First-principles data

Within r²SCAN+D4, As2Te2Se (space group P21/c) is found to have an atomic volume of 30 Å^3/atom. Within r2SCAN meta-GGA, YIn4O6 (space group I4/mmm) is found to have an atomic volume of 17 Å^3/atom. LuYSbS (space group R3m) was studied in rev-vdW-DF2, where its atomic volume equals 24 Å^3/atom. Within HSE06 hybrid DFT, cristobalite-type BPO4 (space group I-4) is found to have an atomic volume of 11 Å^3/atom. Measurements on it find a volume of 10.38 Å³/atom (diffraction). Within r2SCAN meta-GGA, AuO (space group I4_1/a) is found to have an atomic volume of 14 Å^3/atom. Mg2Sn3O8 (space group P6_3mc) was studied in HSE06 hybrid DFT, where its atomic volume equals 12 Å^3/atom. Within r²SCAN+rVV10, Lu3Se4 (space group I4/mmm) is found to have an atomic volume of 24 Å^3/atom. Within optB86b-vdW, BiInS2 (space group P-3m1) is found to have an atomic volume of 27 Å^3/atom. MgMo5O8 (space group P2_1/c) was studied in r2SCAN meta-GGA, where its atomic volume equals 12 Å^3/atom. Within r2SCAN meta-GGA, Zr3Co (space group Pnma) is found to have an atomic volume of 20 Å^3/atom. In the lab, Zr3Co (Cmcm) shows a volume of 19.83 Å³/atom (diffraction). Within HSE06 hybrid DFT, Cu2HgSiS4 (space group I-4) is found to have an atomic volume of 20 Å^3/atom. Mg6HfS8 (space group Fm-3m) was studied in HSE06 hybrid DFT, where its atomic volume equals 19 Å^3/atom. Within r2SCAN meta-GGA, pyrite-type MgSe2 is found to have an atomic volume of 22 Å^3/atom. Mn2Co (space group I4/mmm) was studied in r2SCAN meta-GGA, where its atomic volume equals 13 Å^3/atom. Within r2SCAN meta-GGA, SnSe (space group P2_1/m) is found to have an atomic volume of 28 Å^3/atom. When SnSe (Fm-3m) is measured, the volume is 27.27 Å³/atom (diffraction). Ba4Bi3HgO12 (space group R-3) was studied in r²SCAN+rVV10, where its atomic volume equals 16 Å^3/atom. (SF3)(BF4) (space group P2_13) was studied in r²SCAN+rVV10, where its atomic volume equals 13 Å^3/atom. When (SF3)(BF4) (Pnma) is measured, the volume is 13.77 Å³/atom (diffraction). VW3 (space group Fm-3m) was studied in r2SCAN meta-GGA, where its atomic volume equals 15 Å^3/atom. Ca2In4As3P (space group P3m1) was studied in r²SCAN+rVV10, where its atomic volume equals 26 Å^3/atom. Within r2SCAN meta-GGA, KMgCrO4F (space group Pna2_1) is found to have an atomic volume of 15 Å^3/atom. Within r2SCAN meta-GGA, MgB2 (space group Cmmm) is found to have an atomic volume of 10 Å^3/atom. As measured, MgB2 (P6/mmm) has a volume of 9.68 Å³/atom (diffraction). Within r²SCAN+U, CaTiO2 (space group P63/mmc) is found to have an atomic volume of 11 Å^3/atom. MgPtIn (space group F-43m) was studied in r2SCAN meta-GGA, where its atomic volume equals 21 Å^3/atom. Li3Mg3Pd3Si2P (space group Imm2) was studied in r2SCAN meta-GGA, where its atomic volume equals 14 Å^3/atom.